Computed values

compound; symmetry; system; functional; result; measured
Ca3MnO4F; Cc; -; PBE+U; average volume per atom 13.1 Å³/atom; -
BaSrHf2O6; P4/mmm; -; DFT-PBE; average volume per atom 14.6 Å³/atom; -
ScGaO3; P6_3/mmc; (11-20) in-plane biaxial strain of -2.4%; DFT-PBEsol; "energy difference ΔE with respect to the unstrained lattice 11.31 meV/atom; average of the two in-plane principal stresses (tension taken as positive) -6.787 GPa"; -
HfVN2; P4/mmm; -; SevenNet-l3i5 (machine-learned potential); "stiffness matrix element C44 45.83 GPa; Poisson's ratio (Voigt–Reuss–Hill average) 0.366; longitudinal acoustic velocity (polycrystalline average) 6.264 km/s; polycrystalline transverse sound velocity 2.881 km/s; elastic-constant Debye temperature T_D 440.7 K"; -
HgMnSSe; P3m1; at the lattice parameters of HgZnSSe; DFT-PBEsol; net magnetization 1.24 μB per atom; -
Mg6S5Se; P3m1; biaxially strained by +2% in the (10-10) plane, cell otherwise fixed; DFT-PBEsol; electron effective mass m* 0.24 mₑ; -
spinel Lu2CdS4; -; biaxially strained by +1.6% in the (001) plane, cell otherwise fixed; DFT-PBE; calculated direct band gap 1.134 eV; unstrained Lu2CdS4 (Fd-3m): band gap 2.5 eV (powder, 300 K, optical)
MgNiGa4; I4/mcm; -; DFT-PBE; highest spin magnetic moment among all atomic sites 0.000 Bohr magnetons; -